{"compound": "Sr2Ca2SbBiO", "space_group": "No. 107", "method": "DFT-PBEsol", "calculated lowest direct bandgap [eV]": 0.800}
{"compound": "MgCdS2", "system": "(010) film, about 13 Å thick, with Sn for the outermost Mg", "method": "DFT-HSE06", "calculated lowest direct bandgap [eV]": 2.257}
{"compound": "Sn4GeS4Se6", "space_group": "No. 8", "system": "sheet, 1 layer", "method": "HISS", "calculated lowest direct bandgap [eV]": 1.570, "directional harmonic mean hole mass ⟨1/mh*⟩⁻¹ [m0]": 0.335}
{"compound": "Sr5Se4Te", "space_group": "I4/m", "system": "(001) surface, 9.4 Å film", "method": "DFT-HSE06", "calculated lowest direct bandgap [eV]": 3.065}
{"compound": "InAlSe2", "space_group": "No. 2", "system": "(010) face, 15.1 Å film", "method": "DFT-HSE06", "calculated lowest direct bandgap [eV]": 1.882}
{"compound": "CaMoO4", "space_group": "I41/amd", "lab value": "CaMoO4 (I41/a): band gap = 3.87 eV (powder, optical band gap)", "method": "DFT-r2SCAN", "calculated lowest direct bandgap [eV]": 4.206}
{"compound": "LaBS3", "space_group": "P21/m", "lab value": "LaBS3 (Pna21): band gap = 2.9 eV (powder, diffuse reflectance)", "method": "TASK", "calculated lowest direct bandgap [eV]": 2.350}
{"compound": "Pb4S2SeTe", "space_group": "No. 166", "method": "HSE12", "calculated lowest direct bandgap [eV]": 1.087}
{"compound": "CeTi2O6", "space_group": "P-31m", "lab value": "CeTi2O6 (C2/m): band gap = 2.7 eV", "method": "DFT-HSE06", "calculated lowest direct bandgap [eV]": 3.438}
{"compound": "Li2PbGeSe4", "space_group": "I-42m", "system": "(100) surface, 6.8 Å film", "method": "DFT-HSE06", "calculated lowest direct bandgap [eV]": 2.518}
{"compound": "Ge2AlTaO6", "space_group": "No. 146", "system": "sheet, 1 layer", "method": "DFT-HSE06", "calculated lowest direct bandgap [eV]": 4.395}
{"compound": "InSbTe3", "space_group": "No. 62", "system": "sheet, 4 layers", "method": "HSE06+D3(BJ)", "calculated lowest direct bandgap [eV]": 1.264, "directional harmonic mean hole mass ⟨1/mh*⟩⁻¹ [m0]": 0.394}
{"compound": "TlInSe", "system": "(100) film, about 11 Å thick (on the ordered crystal's own axes), with K for the outermost Tl", "method": "DFT-r2SCAN", "calculated lowest direct bandgap [eV]": 0.527}
{"compound": "Rb2In2As2O", "space_group": "No. 12", "system": "(010) face, 4.3 Å film", "method": "DFT-PBEsol", "calculated lowest direct bandgap [eV]": 0.606}
{"compound": "LuSeO3Cl", "space_group": "No. 62", "method": "HISS", "calculated lowest direct bandgap [eV]": 6.942}
{"compound": "CsSnFBr2", "space_group": "P21/m", "system": "(010) surface, 6.6 Å film", "method": "vdW-DF3-opt1", "remark": "doubtful: the cells may differ in a second way, such as a distortion that only some of them made, so their differences needn't come from the stated change", "calculated lowest direct bandgap [eV]": 3.285}
{"compound": "Cd4HgS3Se2", "space_group": "No. 44", "system": "(010) face, 10.5 Å film", "method": "GW (G0W0@r2SCAN)", "calculated lowest direct bandgap [eV]": 2.502}
{"compound": "SrBiO2Cl", "space_group": "No. 11", "system": "(010) face, 4.2 Å film", "lab value": "bulk SrBiO2Cl (Cmcm): band gap = 3.5 eV (powder)", "method": "r2SCAN+D4", "calculated lowest direct bandgap [eV]": 3.579}
{"compound": "Fr4RbBr5", "space_group": "No. 71", "system": "(010) face, 10.9 Å film", "method": "sX-LDA", "calculated lowest direct bandgap [eV]": 4.504}
{"compound": "BaTiV2O8", "space_group": "No. 164", "method": "vdW-DF3-opt1", "calculated lowest direct bandgap [eV]": 2.392}
{"compound": "LaBiO3", "space_group": "No. 14", "system": "(010) face, 6.3 Å film", "method": "DFT-r2SCAN", "calculated lowest direct bandgap [eV]": 2.995}
{"compound": "AgCd2GaS4", "space_group": "I-42m", "system": "(100) surface, 5.7 Å film", "lab value": "bulk AgCd2GaS4 (Pmn21): band gap = 2.28 eV (single crystal, 297 K, optical absorption edge)", "method": "DFT-HSE06", "calculated lowest direct bandgap [eV]": 2.546}
{"compound": "MgCd2S2Se", "space_group": "Imm2", "system": "(100) surface, 6.2 Å film", "method": "DFT (LDA)", "calculated lowest direct bandgap [eV]": 1.842}
{"compound": "ScBiSe3", "space_group": "No. 11", "system": "(010) face, 7.9 Å film", "method": "HSEsol", "calculated lowest direct bandgap [eV]": 2.083}
{"compound": "Ba2GeNAs", "space_group": "No. 11", "system": "(010) face, 4.2 Å film", "method": "DFT-HSE06", "calculated lowest direct bandgap [eV]": 1.231}
{"compound": "Pb2SeO4F2", "space_group": "No. 15", "method": "TM", "calculated lowest direct bandgap [eV]": 3.679}
{"compound": "Li4CuNBr2", "space_group": "No. 71", "system": "(100) face, 5.5 Å film", "method": "HISS+SOC", "calculated lowest direct bandgap [eV]": 0.580}
{"compound": "SrTeO4", "space_group": "No. 13", "method": "DFT-HSE06", "calculated lowest direct bandgap [eV]": 3.900, "directional harmonic mean hole mass ⟨1/mh*⟩⁻¹ [m0]": 2.485}
{"compound": "orthorhombic-I HfO2", "space_group": "No. 61", "system": "(010) face, 15.0 Å film", "lab value": "bulk HfO2 (phase not stated): smallest direct gap = 5.9 eV", "method": "DFT-HSE06", "calculated lowest direct bandgap [eV]": 5.455}
{"compound": "NaAlH4", "space_group": "I41/a", "system": "(101) surface, 4.5 Å film", "method": "DFT (LDA)", "calculated lowest direct bandgap [eV]": 4.517}
{"compound": "Li4ZnN2", "space_group": "No. 166", "method": "GW (G0W0@PBEsol)", "calculated lowest direct bandgap [eV]": 3.040}
{"compound": "AgBi3O4Br2", "space_group": "No. 38", "method": "HSE12", "calculated lowest direct bandgap [eV]": 3.462}